Simulation summary

When EuGa2S2Se2 (space group Pm) is calculated with PET-OMat-S (machine-learned potential), the mean atomic volume is 25.4 Å3/atom. When LiCuS2 (space group Pnnm) (-4.5% biaxial strain in the (010) plane) is calculated with vdW-DF2, the calculated min. direct gap is 0.839 eV. When AlNiY3S7 (space group P63) ((0001) in-plane biaxial strain of -2%) is calculated with GGA-PBE (remark: not the ground state; doubtful), the c is 6.238 Å, the distance from nickel to the closest atom in its first coordination shell is 2.424 Å, the longest center-to-vertex distance in the Ni coordination polyhedron is 2.457 Å and the (0001) out-of-plane strain is 1.931 %. We ran PET-OMat-S (machine-learned potential) on Hf3ZrO8 (space group P-4m2) and found that its mean atomic volume is 11.3 Å3/atom. We ran SevenNet-0 (machine-learned potential) on FeInO3 (space group R-3c) and found that its shear modulus (VRH average) is 46.30 GPa, its VRH-averaged elastic modulus E is 124.5 GPa, its C11 is 235.8 GPa, its C12 is 162.4 GPa, its C13 is 71.57 GPa and its C33 is 169.1 GPa. When Tl9Sb2AsS9 (space group P3m1) ((11-20)-plane biaxial strain: +3%, cell clamped out of plane) is calculated with RPBE, the hole conductivity effective mass (directional harmonic mean) is 1.535 m_0. We ran GGA-PBEsol on bcc Fe (space group Im-3m) (-1.2% uniaxial strain parallel to [001]) and found that its net magnetization is 2.11 μ_B/atom. Experiment gives unstrained Fe (Im-3m) a saturation moment per atom of 2.22 μB (magnetization). We ran PW91 on Mo and found that its calculated band gap is 0.00 eV. Measurements on it find a band gap of 0 eV (a metal, no gap). We ran PBE0@PBE on Al5P2As3 (space group Cm) and found that its calculated min. direct gap is 3.180 eV. When NbVO4 (space group Cmmm) is calculated with GGA-PBEsol, the volumetric mass density is 5.346 g cm⁻³, the mean nearest-neighbor separation is 1.970 Å, the unit-cell edge length a is 6.568 Å, the unit-cell parameter b is 6.662 Å, the c is 2.951 Å and the V-site bond length averaged over the 6 nearest neighbours is 1.964 Å. We ran WC on rutile SnO2 and found that its calculated band gap is 0.29 eV. When it is measured, the band gap is 3.6 eV (0 K). We ran GGA-PBEsol on MnP-type NiSi (space group Pnma) (+2.4% biaxial strain in the (001) plane) and found that its mean density of states in a window of roughly ±0.2 eV centred on EF is 0.235 states/eV per atom, its strain energy per atom is 11.88 meV/atom and its mean in-plane normal stress in the tension-positive convention is 6.634 GPa. When Au2CrF6 (space group P42/mnm) is calculated with PBE+U, the net magnetization is 0.22 μ_B/atom. We ran r²SCAN on Nb ((001)-plane biaxial strain: +2%, cell clamped out of plane) and found that its mean density of states in a window of roughly ±0.2 eV centred on EF is 1.520 states/eV per atom, its Fermi-surface average of vF is 5.555 10⁵ m/s and its mean in-plane normal stress in the tension-positive convention is 7.215 GPa. When Pd3Cr (space group R-3m) is calculated with PET-OMat-S (machine-learned potential) (remark: not the ground state), the mean atomic volume is 14.6 Å3/atom. We ran GGA-PBEsol on ScY3Si6N8O6 (space group Cm) (-0.5% uniaxial strain parallel to [100]) and found that its strain energy per atom is 0.295 meV/atom and its σ_uniaxial (tensile > 0) is -1.446 GPa. We ran GGA-PBEsol on Co3N4 (space group Fd-3m) (remark: doubtful) and found that its formation energy is 0.21 eV atom⁻¹. When Ge2Ga2Te5 (space group P-3m1) is calculated with HSEsol, the calculated band gap is 0.00 eV. We ran GGA-PBEsol on NiIrSi2 (space group Pmm2) and found that its mean density of states in a window of roughly ±0.4 eV centred on EF is 0.312 states/eV per atom. We ran revPBE+D3(BJ) on rock-salt LiCl (space group Fm-3m) (at 3 GPa) and found that its conduction-band effective mass is 0.43 m_0. When a two-dimensional crystal of FeS (at the lattice parameters of FeSe) is calculated with GGA-PBEsol (remark: doubtful; without LO-TO splitting), the highest phonon wavenumber at q = 0 (without LO–TO splitting) is 408 cm⁻¹. When AgCsF2 (space group R-3m) is calculated with revPBE, the calculated band gap is 2.23 eV. When 4H-GaSe ((0001) in-plane biaxial strain of -2.4%) is calculated with PBE+D3(BJ), the unit-cell edge length a is 3.681 Å, the c is 32.24 Å, the volumetric mass density is 5.221 g cm⁻³, the mean nearest-neighbor separation is 2.444 Å, the distance from selenium to the closest atom in its first coordination shell is 2.449 Å and the longest center-to-vertex distance in the Se coordination polyhedron is 2.450 Å. Measurements on unstrained GaSe (4-layer polytype, P63mc) find a = 3.755, c = 31.99 Å (crystal structure determination). Measurements on unstrained GaSe (hexagonal) find a density of 5.03 g/cm³ (300 K). When Ca6Y2Co4O15 (space group C2) is calculated with PBE+U, the net magnetization is 0.00 μ_B/atom. When Nb4Ta4SiCN4 (space group C222) ((001) in-plane biaxial strain of -4.5%) is calculated with PET-MAD-S 1.6 (machine-learned potential), the strain energy per atom is 72.18 meV/atom and the mean in-plane normal stress in the tension-positive convention is -21.33 GPa. We ran GGA-PBE on Ir2RuTiO8 (space group Pmmm) ((001) in-plane biaxial strain of +1%) and found that its mean atomic volume is 11.0 Å3/atom. When TaV4FeO12 (space group Cmmm) is calculated with GGA-PBE (remark: not the ground state), the net magnetization is 0.39 μ_B/atom. We ran GFN1-xTB (tight binding) on ReMo3S8 (space group P-6m2) (remark: doubtful: it relaxed to a cell whose proportions differ from the given one's by over 8%) and found that its lowest zone-center optical phonon frequency (negative if imaginary) is 11.37 cm⁻¹. When NbLiS3 (space group R3c) is calculated with PET-MAD-S 1.6 (machine-learned potential) (remark: doubtful: the cell is unstable against strain in DFT), the C11 is 81.66 GPa, the C12 is 25.62 GPa, the C13 is 27.57 GPa, the C33 is 87.76 GPa and the C44 is -1.36 GPa. When InBN2 (space group P3m1) is calculated with PET-OMat-S (machine-learned potential), the mean atomic volume is 10.8 Å3/atom. When Al2Cu2Ag (space group R3m) is calculated with SevenNet-l3i5 (machine-learned potential), the bulk modulus B is 114 GPa. When SnCdO2 (space group P4/mmm) (at the lattice parameters of CdZnO2) is calculated with GGA-PBEsol, the calculated band gap is 0.00 eV.